First-principles data

[DFT-r2SCAN] MoPt2 in P6/mmm, No. 191: ρ_calc = 17.50 g/cc, ⟨dNN⟩ = 2.609 Å, lattice parameter a = 4.465 Å, c = 2.671 Å, mean distance d_avg of the 11 nearest atoms from the Pt site = 2.772 Å
[DFT-PBEsol] Ni3Cu3Ga2 in Pmmm, No. 47: K0 = 182 GPa
[rVV10] antimony tribromide in P-31m, No. 162: Voigt–Reuss–Hill shear modulus = 6.79 GPa, modulus of elasticity (Hill average) = 17.61 GPa, C11 = 29.28 GPa, C12 = 11.87 GPa, C13 = 7.08 GPa
[vdW-DF3-opt1] CdPb4S5 in I4/mmm: electron effective mass m* = 0.25 m_0
[PET-OMat-S (machine-learned potential)] In2Pb in Fm-3m, No. 225: C11 = 27.83 GPa, C12 = 36.57 GPa, C44 = -11.26 GPa
[BEEF-vdW] β-cesium lead tribromide, under biaxial strain of +2.4% in the (001) plane: hole effective mass (harmonic mean over directions) = 0.241 m_0 [measured: unstrained CsPbBr3 (Pnma): hole mass = 0.26 m_e (angle-resolved photoelectron spectroscopy)]
[DFT (LDA)] Ag2TcF6 in P-3m1, No. 164 (remark: doubtful: the average over energy may be far from the value at the Fermi level itself, and can even change the other way): near-Fermi-level density of states (DOS, window half-width ≈ 0.2 eV) = 1.592 states/eV per atom
[PET-OMat-S (machine-learned potential)] MgZn5Se2Te4 in P3m1: heat of formation = -0.59 eV atom⁻¹
[DFT-r2SCAN] Mg2Sn2PAs3 in Pm, No. 6: ρ_calc = 4.170 g/cc, ⟨dNN⟩ = 2.555 Å, lattice parameter a = 7.302 Å, lattice parameter b = 8.525 Å, c = 7.322 Å, conventional unit-cell parameter β = 108.8 deg
[PET-OMAD-S (machine-learned potential)] Nb3Mo2Ru in Cmmm, No. 65: Voigt–Reuss–Hill shear modulus = 77.71 GPa, modulus of elasticity (Hill average) = 208.1 GPa, isotropic Poisson ratio (VRH) = 0.339, longitudinal sound velocity vl (polycrystalline) = 5.681 km/s, speed of sound (shear waves, polycrystal) = 2.803 km/s, Debye temperature from elastic wave velocities = 371.8 K
[DD-r2SCANH] BaSrNH in P63mc, No. 186: calculated minimum direct band gap = 2.866 eV, optical transition energy (median) = 5.593 eV
[r2SCAN+D3(BJ)] ZrTi3S8 in C2/m: energy relative to the R-3m ordering = -0.215 meV per atom
[rVV10] W2Re2S3Te5 in P3m1, No. 156: heat of formation = -0.07 eV atom⁻¹
[PET-MAD-S 1.6 (machine-learned potential)] MoWO6 in P4mm, No. 99, under biaxial strain of -1% in the (001) plane: cell volume per atom = 14.0 Å3/atom
[DFT-r2SCAN] Zn2MoO4 in C2/c, No. 15: cell volume per atom = 13.3 Å3/atom
[DFT-PBEsol] chromium ditelluride in C2/m, No. 12, up-up-down spin configuration: calculated band gap Eg = 0.00 eV
[DFT-PBEsol] SrLu2HfO6 in R-3, No. 148: K0 = 125 GPa
[LAK] In5GaP3Sb3 in Pmm2, No. 25 (remark: doubtful): absorption index k at 589 nm = 0.539
[DFT-r2SCAN] Cd2SiTe4 in I-42m, No. 121 (remark: without LO-TO splitting): top zone-centre optical mode = 362 1/cm
[PET-OMat-S (machine-learned potential)] Mg2ZrCrN4 in P2/m, No. 10: lowest optical phonon frequency at Γ (imaginary shown as negative) = -88.18 1/cm
[TM] MnCr2GeSe6 in R3, No. 146: net magnetic moment μ = 0.93 μB per atom
[PBEsol+SOC] U3RuRh2Sn3 in P-6, No. 174, +1.5% biaxial strain in (0001), no Poisson relaxation: net magnetic moment μ = 0.53 μB per atom
[PET-OMat-S (machine-learned potential)] ytterbium oxyselenide in P-3m1, No. 164, at p = 3 GPa: K0 = 133 GPa
[DFT-PBEsol] bismuth(III) sulfide in P21/m, No. 11, keeping the Bi2Se3 lattice: optical transition energy (median) = 3.172 eV
[MACE-MPA-0 (machine-learned potential)] PtAu2Fe4 in Cmmm, No. 65: heat of formation = 0.03 eV atom⁻¹
[BEEF-vdW] Zr4CrN5 in R-3m: near-Fermi-level density of states (DOS, window half-width ≈ 0.2 eV) = 0.324 states/eV per atom, DOS spin polarization near EF = -17.64 %, maximum spin magnetic moment on a single atom = 2.194 μB
[DFT (LDA)] Ta2Ni2AlIn in P-4m2, No. 115: C44 = 81.67 GPa, isotropic Poisson ratio (VRH) = 0.284, longitudinal sound velocity vl (polycrystalline) = 5.269 km/s, speed of sound (shear waves, polycrystal) = 2.893 km/s, Debye temperature from elastic wave velocities = 381.3 K
[r2SCAN+rVV10] Cs2HfI3Cl3 in Fmm2, No. 42: calculated minimum direct band gap = 2.789 eV
[DFT-r2SCAN] MoMnAs in P-43m, +0.75% uniaxial strain along [110]: cell volume per atom = 15.4 Å3/atom
[DFT-HSE06] PbCd3S4 in Pm, No. 6, +2.25% biaxial strain in (001), no Poisson relaxation: ⟨dNN⟩ = 2.611 Å, shortest center-to-vertex distance in the S coordination polyhedron = 2.575 Å, longest S–neighbour distance in the first coordination sphere = 2.971 Å
[optB88-vdW] MnZn3Pt12 in Im-3m, No. 229: near-Fermi-level density of states (DOS, window half-width ≈ 0.4 eV) = 0.783 states/eV per atom, DOS spin polarization near EF = 9.30 %, maximum spin magnetic moment on a single atom = 3.602 μB
[optB86b-vdW] PdAuAg2Ga6 in P2, No. 3 (remark: doubtful: it includes the strain energy of another functional's geometry): heat of formation = -0.11 eV atom⁻¹